DFT results

DFT-PBEsol gives TaPO$_{5}$ [P4/nmm, tetragonal] a mean electronic relative permittivity of 4.105, a long-wavelength refractive index (mean over directions) of 2.026 and a birefringence (extraordinary less ordinary index) of 0.079.
DFT-PBEsol gives mercury replacing aluminum (Hg$_{\mathrm{Al}}$) (site 3 of 5) in ScAl$_{7}$N$_{8}$ [Cm, monoclinic] (doped with 14.3% mercury) a net spin moment of the cell of 1 μB and a largest spin moment on one atom of 0.199 μB.
DFT-PBEsol predicts that γ-titanium monoaluminide(110) surface (10.0 Å thin film) has a density of states within about 0.2 eV of the Fermi level of 0.865 states/eV per atom.
SevenNet-l3i5 (machine-learned potential) predicts that In$_{5}$Sb$_{4}$Bi [R3m, rhombohedral] has a lowest optical phonon at the zone centre (negative if imaginary) of 19.16 cm⁻¹.
DFT-PBEsol gives MgZn$_{4}$O$_{5}$ [Imm2, orthorhombic] (remark: doubtful) a mean electronic relative permittivity of 4.660 and a long-wavelength refractive index (mean over directions) of 2.159.
In experiments on C (graphene, P63/mmc), the work function is 4.6 eV (monolayer). DFT (LDA) gives a two-dimensional (2D) nanosheet of graphite (carbon) [P6$_{3}$/mmc, hexagonal] (1 ML) (remark: doubtful) a work function of 4.65 eV.
DFT-PBE gives iron replacing ruthenium (Fe$_{\mathrm{Ru}}$) in FeSi-type ruthenium monosilicide (substituted fraction x = 1/16) a lattice constant a of 4.720 Å, a mean distance from the doped site to its 13 nearest neighbours of 2.667 Å and a change in volume per atom of -0.974 %.
DFT-PBE predicts that thortveitite-type cadmium diarsenate(110) surface (16.4 Å thin film) has a calculated band gap of 1.79 eV.
hybrid DFT (HSE06) gives BeCdHgSe$_{3}$(11$\bar{2}$0) surface [P3m1, trigonal] (8.1 Å thin film) a calculated smallest direct gap of 2.200 eV.
PBE+D3(BJ) gives zinc-blende magnesium selenide(110) surface [F$\bar{4}$3m, cubic] (8.4 Å thin film) an ionization energy of 6.26 eV.
PBE+D3 predicts that Cs3RbGa4S8 [C2] has an electron effective mass of 0.32 electron masses.
DFT-PBE predicts that a neutral titanium monovacancy (V$_{\mathrm{Ti}}$) in HfTiSi$_{2}$ [P2$_{1}$/m, monoclinic] (vs. pure elements, 32 atoms/cell) has a formation energy of 3.22 eV.
DFT (LDA) gives TaWO$_{4}$(010) surface [Cmmm, orthorhombic] (14.2 Å thin film) a work function of 5.30 eV.
DFT-PBEsol gives ZrGeO4 [I41/a] a static dielectric constant of 18.7.
DFT (r2SCAN) gives Hf$_{2}$AlRu$_{3}$ [P$\bar{3}$m1, trigonal] a formation energy of -0.88 eV per atom.
DFT-PBE gives Sc$_{2}$InN$_{3}$(110) surface [I4/mmm, tetragonal] (4.6 Å thin film) an ionization energy of 4.01 eV.
DFT-PBEsol predicts that the (110) surface of VFe2Co [P4/mmm] (4.0 Å film) (remark: doubtful) has a density of states within about 0.2 eV of the Fermi level of 1.016 states/eV per atom, a spin polarisation near the Fermi level of -40.46 % and a largest spin moment on one atom of 2.107 μB.
DFT-PBE gives Sn5Ge11 [Pmm2] (remark: doubtful) a density of states within about 0.4 eV of the Fermi level of 0.068 states/eV per atom.
DFT-PBEsol predicts that the (001) surface of rock-salt ScN [Fm-3m] (18.0 Å film) has a work function of 3.60 eV.
SevenNet-l3i5 (machine-learned potential) gives YVSi$_{2}$ [Pmc2$_{1}$, orthorhombic] (remark: without LO-TO splitting) a highest zone-center phonon of 423 cm⁻¹.
Experiment gives BN (cubic, F-43m) an electron affinity of -0.3 eV. HSE06@PBE gives the (10-10) surface of w-BN [P63mc] (6.6 Å film) an electron affinity of 1.06 eV.
DFT (r2SCAN) predicts that the (11-20) surface of CdHgSe2 [P3m1] (6.6 Å film) (remark: doubtful: it includes the strain energy of another functional's geometry) has a surface energy of 0.26 J/m².
DFT-PBE predicts that ZnSnS$_{3}$ [R3c, rhombohedral] has a calculated widest gap near the Fermi level of 0.308 eV and a calculated gap between filled and empty levels of 0.308 eV.
DFT-PBE gives a (10$\bar{1}$1)-oriented slab of magnesium metal (Mg) (ca. 11 Å thick, outermost magnesium exchanged for lithium) a work function of 3.54 eV.